Calculations on MnCo3 (No. 187) with MEAM (force field) (remark: without LO-TO splitting) yield a highest-frequency Γ mode without LO–TO splitting of 265 cm^-1.

With DFT-r2SCAN, we obtain for TaNbO4 (No. 65) (at 5 GPa) a density of states N(E) averaged over approximately E_F ± 0.2 eV of 0.437 states/eV per atom.

With WC, we obtain for C (No. 227) a ν_H of 0.079, a theoretical Vickers hardness (H_v, empirical model) of 79.74 GPa, a polycrystalline P-wave velocity of 18.03 km/s, an isotropic aggregate V_S of 12.19 km/s and an elastic-constant Debye temperature T_D of 2229 K. As measured, it has a Poisson's ratio of 0.07 (diamond, CVD), a Vickers hardness of 10000 kgf/mm² (diamond, natural), a longitudinal speed of sound of 17.5 km/s (diamond), a transverse speed of sound of 12.35 km/s (295 K, Voigt-Reuss-Hill average of measured elastic constants) and a Debye temperature of 1850 K (diamond).

Calculations on ScGe2SbTe5 (P3m1) with rVV10 yield a cell parameter a of 4.284 Å, a c of 17.28 Å, a volumetric mass density of 5.742 g/cc and an average distance from each atom to its closest neighbor of 2.963 Å.

With DFT-r2SCAN, we obtain for Na2Li3F5 (I4/mmm) (+3% biaxial strain in the (001) plane) a theoretical energy band gap of 7.55 eV.

Calculations on WC-type VN (P-6m2) (+3% uniaxial strain along [1-100]) with DFT (LDA) yield a theoretical energy band gap of 0.00 eV. In experiments on unstrained VN (NaCl type, Fm-3m), the band gap is 0 eV (a metal, no gap).

Calculations on antiperovskite Mn3GaC (No. 221) (spin-paired calculation) with MS2 (remark: doubtful: it includes the strain energy of another functional's geometry) yield an E − E_FM (FM-initialized reference) of 253.5 meV per Mn atom.

With PBE+D3, we obtain for ZnSnO2 (P4mm) (at 2 GPa) a mean atomic volume of 16.1 A^3/atom.

With DFT-PBEsol, we obtain for ZnSiO3 (No. 12) (-0.75% [010] uniaxial strain) a cell parameter a of 12.23 Å, a length of lattice vector b of 2.797 Å, a c of 5.720 Å, a volumetric mass density of 4.980 g/cc, an average distance from each atom to its closest neighbor of 1.765 Å and a min. Zn–1NN distance of 1.897 Å. Experimentally, unstrained ZnSiO3 (ilmenite, R-3) has a density of 5.253 g/cm³ (X-ray density, powder X-ray diffraction).

With DFT-PBE, we obtain for GaAlN2 (Pmn21) (+1.6% biaxial strain in the (001) plane, other dimensions held) a hole effective mass (harmonic mean over directions) of 0.549 mₑ, a strain energy of 7.852 meV/atom and an average in-plane normal stress (+ tensile, − compressive) of 6.948 GPa.

With SevenNet-l3i5 (machine-learned potential), we obtain for CO2 (No. 180) a mean atomic volume of 8.4 A^3/atom. When CO2 (Pa-3) is measured, the volume is 14.82 Å³/atom (150 K, diffraction).

Calculations on SiGe (No. 40) with MS2 yield a theoretical lowest direct band-gap energy E_dir of 0.797 eV.